Calculated properties

Ti6NiBi2 in P31m, neutral O at an interstitial site, 27-atom cell by MGGAC => DOS within ~0.4 eV of EF 0.793 states/eV per atom
K2NaI3 in Immm, (100) surface, 7.2 Å film by DFT (PBEsol) => surface energy γ 0.2 J m⁻²
AuCuSn2 in P1, Ga substitutional on Sn (site 3 of 6), 1 in 12 by DFT (PBEsol) => cell length a 4.169 angstrom, b-axis length 5.287 angstrom, unit-cell edge length c 11.15 angstrom, average of the 6 shortest interatomic distances from the doping site 2.690 angstrom, relative change in volume per atom -1.649 %
PtAl3 in Pnma, (100) surface, 10.2 Å film by DFT-LDA => DOS within ~0.2 eV of EF 0.370 states/eV per atom
Pt2CuAl6 in Immm by r2SCAN+D3(BJ) => DOS within ~0.4 eV of EF 0.375 states/eV per atom
Au3Cu in R-3m by r2SCAN meta-GGA => average volume per atom 16 Å3/atom [expt.: Au3Cu (Pm-3m): volume 15.76 Å³/atom (diffraction)]
(11-20) SrCu2Sn surface in R-3m, 6.7 Å film by r2SCAN meta-GGA => surface energy γ 0.9 J m⁻²
Ti4GeN3 in P6_3/mmc by DFT-LDA => DOS within ~0.4 eV of EF 0.462 states/eV per atom